| formula | symmetry | system | functional | remark | result | measured |
|---|---|---|---|---|---|---|
| beta-Ca<sub>3</sub>N<sub>2</sub> | - | - | DFT (r2SCAN) | - | B<sub>0</sub> 77 GPa | - |
| Ba<sub>2</sub>SrO<sub>3</sub> | P-3m1, No. 164 | - | r2SCAN+rVV10 | - | magnetization M 0.0 μB per atom | - |
| Ac<sub>2</sub>PuO<sub>6</sub> | Pnnm, No. 58 | - | DFT (r2SCAN) | - | cell volume per atom 20 Å3/atom | - |
| SrRuSi | P4/nmm, No. 129 | - | the RPA on formation and cohesion (on r2SCAN's orbitals) | - | cohesive energy in the random-phase approximation 4.72 eV atom⁻¹; energy of formation from the elements within the RPA -0.53 eV atom⁻¹ | - |
| wurtzite BP | P63mc | - | AFQMC on cohesion (with the RPA's size correction) | - | auxiliary-field QMC cohesive energy E<sub>coh</sub> 5.25 eV atom⁻¹; fraction of the cohesive energy due to electron correlation 35.6 % | BP (F-43m): cohesive energy = 984 kJ/mol (heats of formation) |
| full-Heusler Ru<sub>2</sub>TiGe(331) surface | - | - | DFT (r2SCAN) | - | surface energy γ 2.7 J m-2 | - |
| Co2GeP | P21/c | (100) surface, no spin | DFT (r2SCAN) | - | work function φ 4.8 eV | - |
| MgTeO<sub>4</sub> | P2/c, No. 13 | - | the RPA on formation and cohesion (on r2SCAN's orbitals) | - | energy of formation from the elements within the RPA -1.85 eV atom⁻¹; cohesive energy in the random-phase approximation 4.08 eV atom⁻¹ | - |
| Nb<sub>2</sub>Cr<sub>2</sub>C<sub>3</sub> | C2/m, No. 12 | - | DFT (r2SCAN) | - | shear modulus 152 GPa; E 374 GPa | - |
| Al<sub>2</sub>CS(0001) surface | P-3m1, No. 164 | - | DFT (r2SCAN) | - | surface energy γ 0.0 J m-2 | - |
| Ca<sub>2</sub>LaTaO<sub>6</sub> | Pc, No. 7 | - | DFT (r2SCAN) | - | cell volume per atom 14 Å3/atom | - |
| La<sub>2</sub>O<sub>2</sub>Te | I4/mmm, No. 139 | - | hybrid DFT (HSE06) | - | magnetization M 0.0 μB per atom | - |
| Li3BN2 | I41/amd | - | diffusion Monte Carlo on cohesion (with LDA's fixed nodes) | - | E<sub>coh</sub> (DMC) 4.36 eV atom⁻¹ | - |
| Li9Mn10O20 | P1 | - | r2SCAN+U | - | maximum local magnetic moment 3.36 μ_B; spontaneous magnetization 0.00 T; energy change from FM to the most stable non-FM ordering -32 meV per magnetic atom | - |
| YNiP2 | Pnma | - | DFT (r2SCAN) | - | B<sub>0</sub> 109 GPa | - |
| orthorhombic BaF<sub>2</sub> | - | - | DFT (r2SCAN) | - | cell volume per atom 18 Å3/atom | BaF2 (Fm-3m): volume = 19.86 Å³/atom (diffraction) |
| hexagonal NdCu2Al | P63/mmc | - | DFT (r2SCAN) | - | B<sub>0</sub> 80 GPa | - |
| CdZn<sub>4</sub>Se<sub>4</sub>S | Imm2, No. 44 | - | r2SCAN+rVV10 | - | crystallographic density D<sub>x</sub> 5.24 g/cm³; energy relative to competing phases 13 meV/atom; cohesive energy per atom 3.02 eV atom⁻¹ | - |
| DyAl | Pm-3m, No. 221 | - | DFT (r2SCAN) | - | cell volume per atom 23 Å3/atom | - |
| C11H15BF2 | P-1 | - | G0W0 with the Bethe-Salpeter equation (from r2SCAN) | - | lowest direct excitonic transition energy from G₀W₀ and the Bethe–Salpeter equation 4.44 eV; computed excitonic binding energy entering the optical bandgap 1.68 eV; binding energy E<sub>b</sub> of the lowest singlet exciton (G₀W₀ bands) 1.68 eV | - |
| half-Heusler YNiBi | F-43m | - | hybrid DFT (HSE06) | - | computed E<sub>g</sub>^dir 1.19 eV | - |
| Sr<sub>2</sub>PtAgSn<sub>2</sub> | Pmc2<sub>1</sub>, No. 26 | - | DFT (r2SCAN) | - | crystallographic density D<sub>x</sub> 7.70 g/cm³; energy relative to competing phases 38 meV/atom; cohesive energy per atom 3.83 eV atom⁻¹; density of states at the Fermi energy 0.49 per eV per atom | - |
| HfVO4 | C2/m | - | DFT (r2SCAN) | - | cell volume per atom 13 Å3/atom | - |
| boron subarsenide (B<sub>6</sub>As) | - | - | DFT (r2SCAN) | - | ΔH<sub>f</sub> -0.2 eV atom⁻¹ | - |
| La<sub>3</sub>BiO<sub>6</sub> | P2<sub>1</sub>/m, No. 11 | - | DFT (r2SCAN) | - | average discharge voltage to a 1.5 V cutoff vs. Li metal 1.81 V; lithium storage capacity with a lower cutoff voltage of 1.5 V 111 mAh/g; relative volume change upon reaction with lithium down to 1.5 V 20 %; theoretical Bi redox share of the capacity, assuming full reduction 100 % | - |
| SrFeTi(PO4)3 | R3c | - | PBEsol+DMFT at 600 K, paramagnetic | - | largest DMFT instantaneous on-site magnetic moment (z component) 4.74 μ_B; largest screened local moment along one axis from paramagnetic DMFT 4.70 μ_B; paramagnetic DFT+DMFT gap 2.0 eV | - |
| Ca<sub>2</sub>VO<sub>3</sub> | P-3m1, No. 164 | - | r2SCAN+DMFT on the frontier bands at 600 K, paramagnetic | - | paramagnetic band gap from DMFT on the frontier bands 4.21 eV; frontier-band DMFT long-time local moment 3 μ_B | - |
| orthorhombic perovskite YInO<sub>3</sub> | - | - | DFT (r2SCAN) | - | shear modulus 63 GPa; E 169 GPa | - |
| TiV<sub>2</sub> | P-3m1, No. 164 | - | the RPA on formation and cohesion (on r2SCAN's orbitals) | from hcp Ti | energy of formation from the elements within the RPA 0.16 eV atom⁻¹ | - |
| Gd3NCl6 | P-1 | - | r2SCAN+rVV10 | - | cell volume per atom 24 Å3/atom | - |
| Co<sub>2</sub>CuGe<sub>2</sub> | P3m1, No. 156 | double counting: fixed, bands: pbesol, kelvin: 600 | PBEsol+DMFT at 600 K with a fixed double counting, paramagnetic | - | gap in the paramagnetic DMFT spectral function 0.0 eV; DMFT mass renormalization 1.41; DMFT electronic specific heat coefficient per formula unit 15.8 mJ/(mol K²); local magnetic moment at long times in dynamical mean-field theory 0.26 μ_B; equal-time local moment from DMFT 1.417 μ_B | - |
| CsInH<sub>4</sub> | I4<sub>1</sub>/amd, No. 141 | - | DFT (r2SCAN) | - | cell volume per atom 21 Å3/atom | - |